Simulation summary

compound & space group & case & theory & result & measured \\
\hline
rock-salt ZrN & Fm-3m & - & AM05 & electronic density of states near the Fermi level (within about 0.2 eV) 0.325 states/eV per atom; mean magnitude of the group velocity on the Fermi surface 10.40 10⁵ m/s; arithmetic mean of the Voigt and Reuss shear moduli 163.2 GPa; E_Hill 407.4 GPa; stiffness matrix element C11 592.1 GPa; stiffness matrix element C12 108.4 GPa & shear modulus 160 GPa, Young's modulus 392 GPa (polycrystal, sound velocity), C11 471 GPa (295 K, neutron scattering), C12 88 GPa (295 K, neutron scattering) \\
LaPdRuSn2 & I-4m2 & -1.6% uniaxial strain along [001] & DFT (PBE) & electronic density of states near the Fermi level (within about 0.2 eV) 0.810 states/eV per atom; E_strain 1.166 meV atom⁻¹; uniaxial tensile stress (negative in compression) -0.809 GPa & - \\